Computed values

r2SCAN+D3(BJ)-ATM gives the orthorhombic AgInTe$_2$(010) surface (Pna2$_1$) (4.5 Å thin film) a calculated lowest direct bandgap of 2.076 eV. Measurements on bulk AgInTe2 (I-42d) find a smallest direct gap of 1.12 eV (300 K, absorption).

DFT-HSE06 gives tetragonal ordered In$_{0.6}$Al$_{0.4}$Sb (I$\bar{4}$m2) a calculated lowest direct bandgap of 0.946 eV.

DFT-HSE06 gives the trigonal CsSrBiBr$_6$(11$\bar{2}$0) surface (P312) (15.3 Å thin film) a calculated lowest direct bandgap of 3.930 eV.

vdW-DF-C09 gives the orthorhombic Rb$_2$PdF$_3$Br(110) surface (Amm2) (9.0 Å thin film) (remark: doubtful: the cells may differ in a second way, such as a distortion that only some of them made, so their differences needn't come from the stated change) a calculated lowest direct bandgap of 1.110 eV.

HSEsol predicts that the orthorhombic KAuSe(010) surface (Cmcm) (8.1 Å thin film) has a calculated lowest direct bandgap of 2.929 eV.

DFT-HSE06 predicts that the rhombohedral La$_5$As$_4$Bi(11$\bar{2}$0) surface (R$\bar{3}$m) (4.4 Å thin film) has a calculated lowest direct bandgap of 1.377 eV.

sX-LDA predicts that a two-dimensional structure of rhombohedral SiBiTe$_3$ (R$\bar{3}$) (2 monolayers) has a calculated lowest direct bandgap of 1.543 eV. Experiment gives bulk SiBiTe3 (R-3) a band gap of 0.25 eV (infrared absorption edge).

DFT-HSE06 gives the tetragonal Rb$_2$HgO$_2$(110) surface (I4/mmm) (8.7 Å thin film) a calculated lowest direct bandgap of 3.494 eV.

HISS+SOC gives the rhombohedral MgHg$_3$S$_3$Se(11$\bar{2}$0) surface (R3m) (8.3 Å thin film) a calculated lowest direct bandgap of 2.215 eV.

HSEsol predicts that the (110) surface of Cd2SeTe (I-42d) (4.4 Å film) has a calculated lowest direct bandgap of 2.703 eV.

HSE03 predicts that the hexagonal SrAs$_2$O$_6$(10$\bar{1}$1) surface (P6$_3$/mcm) (7.9 Å thin film) has a calculated lowest direct bandgap of 4.749 eV.

HSE12s gives the tetragonal ZnSb$_2$(100) surface (P4$_3$2$_1$2) (8.9 Å thin film) a calculated lowest direct bandgap of 1.389 eV.

TASK predicts that the orthorhombic InAlO$_3$(100) surface (Pnma) (7.9 Å thin film) has a calculated lowest direct bandgap of 3.204 eV.

WC predicts that monoclinic Al$_2$Si$_2$O$_7$ (C2/m) has a calculated lowest direct bandgap of 5.434 eV.

HSE12 predicts that monoclinic ZnMoO$_4$ (P2$_1$/c) has a calculated lowest direct bandgap of 6.458 eV. In experiments on ZnMoO4 (wolframite, P2/c), the band gap is 3.22 eV.

HSE12 predicts that the (100) surface of Y3Sc2InN6 (C2/m) (5.0 Å film) has a calculated lowest direct bandgap of 0.427 eV.